Computed values

formula  space group  system  method  computed VBM–CBM gap [eV]  measured
WMoS2Se2  Cm  sheet, 1 layer  HSE06@PBE  2.15  WMoS2Se2 (alloy, P63/mmc): optical gap = 1.74 eV (nanostructure, UV-Vis absorbance)
BaSrHf2O6  P4/mmm  -  PBEsol  3.48  -